DFT results

We ran rev-vdW-DF2 on As1 Bi3 S2 Te4 (R3m, #160) and found that its calculated energy gap is 0.21 eV.
Measurements on Ga2 U1 (P6/mmm) find a band gap of 0 eV (a metal, no gap). When Ga2 U1 (P6/mmm, #191) is calculated with DFT-r2SCAN, the calculated energy gap is 0.00 eV.
We ran r²SCANh on Cd1 Ga1 In1 O4 (R3m, #160) (at the lattice parameters of InGaZnO₄) and found that its calculated energy gap is 2.42 eV.
We ran PBEsol+SOC on Ge2 Ir2 U1 (I4/mmm, #139) (ε_biax = +2% in the (001) plane) (remark: not the ground state; doubtful) and found that its calculated energy gap is 0.00 eV.
We ran DFT-r2SCAN on B2 O1 Ti3 (C2/c, #15) and found that its calculated energy gap is 0.00 eV.
Measurements on Ag1 Lu1 Mo2 O8 (scheelite-type, I41/a) find a band gap of 3.08 eV. When Ag1 Lu1 Mo2 O8 (P3̄m1, #164) is calculated with DD-r²SCANH, the calculated energy gap is 6.52 eV.
When C₆H₆N₄O₂ (P1̄, #2) ((001) biaxial strain, ε∥ = +3%, ε⊥ = 0) is calculated with rVV10, the calculated energy gap is 2.39 eV.
When As1 Ge1 Sc4 Te2 (P2/m, #10) is calculated with OFR2, the calculated energy gap is 0.00 eV.
Experiment gives Y2O3 (Ia-3) a band gap of 5.6 eV (approximate value). When monoclinic yttrium(III) oxide is calculated with DFT-HSE06, the calculated energy gap is 5.62 eV.
We ran HISS+SOC on Au2 Ir1 La4 Rh3 (Cm, #8) (+2.25% strain along [100], no Poisson relaxation) and found that its calculated energy gap is 0.00 eV.
We ran OFR2 on B4 Mo3 Pt1 (Pmmm, #47) (+1.5% axial strain in the [100] direction) and found that its calculated energy gap is 0.00 eV.
We ran DD-r²SCANH on mercuric cyanamide (HgCN₂) (P2₁/c, #14) and found that its calculated energy gap is 3.61 eV.
When Ge1 O4 Si1 (Cmmm, #65) (at the lattice parameters of SnSiO₄) is calculated with B1WC, the calculated energy gap is 2.93 eV.
We ran r²SCAN0 on tetragonal perovskite potassium niobium oxide and found that its calculated energy gap is 4.01 eV.
When As1 Cu2 K1 O4 (I222, #23) is calculated with DFT-PBEsol (remark: doubtful: the gap is so narrow that the bands may be crossed or inverted), the calculated energy gap is 0.14 eV.
Experiment gives Cu1 Ge2 P3 (phase not stated) a band gap of 0.9 eV (298 K). When Cu1 Ge2 P3 (Imm2, #44) is calculated with DFT (LDA), the calculated energy gap is 0.00 eV.
We ran HSE06+D3 on F6 H8 N2 Ti1 (P3̄m1, #164) (under an applied pressure of 2 GPa) and found that its calculated energy gap is 7.23 eV.
In the lab, Cu2SiS3 (Cc) shows a band gap of 2.56 eV (powder). When monoclinic Cu₂SiS₃ (Cc, #9) is calculated with HSE12, the calculated energy gap is 2.93 eV.
When Cs3 K3 Sb2 (R3̄m, #166) is calculated with DFT-r2SCAN, the calculated energy gap is 0.00 eV.
When Al2 Be1 N4 Si1 (I4̄2m, #121) is calculated with DD-r²SCANH, the calculated energy gap is 5.60 eV.
When S2 Se1 Te1 Zn4 (P3m1, #156) is calculated with DFT (LDA), the calculated energy gap is 0.35 eV.
We ran optB86b-vdW on Bi2 Sb1 Se4 (Imma, #74) (at the lattice parameters of Bi₂SbTe₄) and found that its calculated energy gap is 0.00 eV.
When K1 Li4 Rb3 Te4 (I4mm, #107) (ε_biax = -1.5% in the (001) plane) is calculated with GLLB-SC, the calculated energy gap is 4.71 eV.
We ran DFT-PBEsol on Cd1 Li2 O4 Pb1 (Imma, #74) (Imma ordered phase, 46% dissimilar pairs) and found that its calculated energy gap is 0.63 eV.
We ran DFT-HSE06 on Ag1 Mg1 Te4 Zn2 (Ama2, #40) (at the lattice parameters of MgAgZn₂Se₄) and found that its calculated energy gap is 0.00 eV.
We ran DFT-PBEsol on C5 Si3 W2 (Imm2, #44) (-3% axial strain in the [010] direction) and found that its calculated energy gap is 0.00 eV.
When Ir7Ni (Fm-3m) is calculated with OFR2, the calculated energy gap is 0.00 eV.
When Cu1 Ti1 Zr2 (P4mm, #99) (at the lattice parameters of TiMo₂Cu) is calculated with DFT-HSE06, the calculated energy gap is 0.00 eV.
When Al8 Ti1 (I4/mmm, #139) is calculated with rev-vdW-DF2, the calculated energy gap is 0.00 eV.
When Cu1 Mo1 Ti6 (Cmmm, #65) is calculated with DFT-HSE06, the calculated energy gap is 0.00 eV.
We ran DFT (LDA) on Ag2MnSiS4 (I-42m) (spins up-up-down) and found that its calculated energy gap is 0.67 eV.
We ran DFT-HSE06 on C1 Gd2 N2 O2 (P3̄m1, #164) (ε_biax = +0.75% in the (0001) plane) and found that its calculated energy gap is 4.92 eV.